DFT results

the MgNiP(100) surface (P4/nmm, #129) (film thickness 7.5 Å) was studied in r²SCAN+rVV10, where its work function equals 4.3 eV.

Mn₂VS₄ (C2/m, #12) was studied in DFT-PBEsol, where its computed band gap equals 0.0 eV.

Within BLYP, Hf₂VMo₃Si₃ (Amm2, #38) (remark: doubtful: it includes the strain energy of another functional's geometry) is found to have an energy of formation of -0.3 eV per atom.

Within DFT-PBEsol, a neutral aluminum-on-titanium antisite (Al_{Ti}) in Ti₂MoAl (P4/mmm, #123) (32-atom cell, chemical potentials of the pure elements) is found to have a defect formation energy of 0.5 eV.

Within PET-OMat-S (machine-learned potential), a neutral carbon monovacancy (V_{C}) (next to 3 Mo, 2 Nb and 1 Ti) in TiMo₂NbC₄ (P1̄, #2) (32-atom cell, chemical potentials of the pure elements) is found to have a defect formation energy of -0.5 eV.

The (110) surface of CrTiZrN3 (I4mm) (4.3 Å film) was studied in hybrid DFT (HSE06), where its density of states within about 0.2 eV of the Fermi level equals 0.164 states/eV per atom, its spin polarisation near the Fermi level equals -54.15 % and its largest spin moment on one atom equals 3.086 μB.

Within hybrid DFT (HSE06), LiHSe (lithium hydrogen selenide) (Cc, #9) is found to have a lattice constant a of 5.872 Å, a lattice constant b of 5.867 Å and a lattice constant c of 6.396 Å.

Gallium on the indium site (Ga_{In}) in CuInSn₂ (P4/mmm, #123) (25% Ga substitution) was studied in PBEsol+SOC (remark: doubtful: the k-mesh, or the interpolation on it, may be too coarse), where its density of states within about 0.4 eV of the Fermi level equals 0.413 states/eV per atom.

Mercury on the zinc site (Hg_{Zn}) in ilmenite-type zinc metatitanate (R3̄, #148) (1-in-8 replacement) was studied in hybrid DFT (HSE06), where its computed widest gap near the Fermi level equals 4.483 eV and its computed gap between filled and empty levels equals 4.483 eV. In experiments on undoped ZnTiO3 (R-3), the band gap is 3.1 eV.

the TiNb(110) surface (Pm3̄m, #221) (film thickness 9.1 Å) was studied in DFT (r2SCAN), where its mean distance to the nearest neighbour equals 2.698 Å, its distance between the film's outermost nuclei equals 6.806 Å and its shortest distance between two atoms equals 2.667 Å.

Y₃Ag₃Al₈ (C2/m, #12) was studied in BEEF-vdW, where its density of states within about 0.4 eV of the Fermi level equals 0.357 states/eV per atom.

Within DFT (r2SCAN), a neutral nickel monovacancy (V_{Ni}) (next to 4 Mn, 2 Ni and 6 Pd) in Mn₂CoPd₂Ni₃ (Pmm2, #25) (32-atom cell, chemical potentials of the pure elements) is found to have a defect formation energy of 1.3 eV.

Within MACE-MPA-0 (machine-learned potential), Ba₂NH (barium nitride hydride) (P3̄m1, #164) is found to have a volume of 24 Å³ per atom. As measured, Ba2NH (R-3m) has a volume of 23.97 Å³/atom (293 K, diffraction).

Within DFT-PBEsol, a neutral nickel-on-tin antisite (Ni_{Sn}) in ScPtNiSn (F4̄3m, #216) (32-atom cell, chemical potentials of the pure elements) is found to have a defect formation energy of 1.2 eV.

Within EAM (force field), the (110) surface of Fe3Pd5 (P4/mmm) (9.6 Å film) is found to have a surface energy of 1.7 J/m².

Within hybrid DFT (HSE06), tantalum on the titanium site (Ta_{Ti}) in Ti₆Ir₇Al₁₆ (Fm3̄m, #225) (1-in-6 replacement) is found to have a substitution energy of 0.0 eV.